1. TiAu2Ga [P4/mmm], point defect v_Ga^{0}, 32-atom cell: DFT-PBEsol mean outward shift of the defect site's first shell of neighbours -0.070 Å, largest shift of a host atom 0.174 Å
2. Fe14AlSi [P4/mmm], point defect Ni_Fe (site 3 of 5), 1 in 28: r²SCAN+rVV10 (remark: doubtful: it includes the strain energy of another functional's geometry) substitution energy 0.2 eV
3. ordered In0.8Al0.2N [I-4m2], (100) face, 6.9 Å film: WC (remark: doubtful: it includes the strain energy of another functional's geometry) surface energy 1.6 J/m²
4. bismoclite (BiOCl): rev-vdW-DF2 volume 19 Å³ per atom; vs experimental value: volume 18.59 Å³/atom (diffraction)
5. La3NiSi3 [Imm2], (010) surface, 4.3 Å film: DFT (LDA) (remark: doubtful: it includes the strain energy of another functional's geometry) surface energy 1.4 J/m²
6. Zn2In2S5 [R3m]: vdW-DF-cx formation energy -0.7 eV per atom
7. CoMgIn3 [Pm-3m]: mBEEF (remark: doubtful: the cell and its end members may not have kept one structure) energy of mixing from CoIn4 and CoMg4 in the Pm-3m structure -50.51 meV/atom
8. ScIn2AlO6 [C2/m], point defect As_O (3-fold site), 1 in 24: DFT (LDA) (remark: doubtful: it includes the strain energy of another functional's geometry) substitution energy 6.8 eV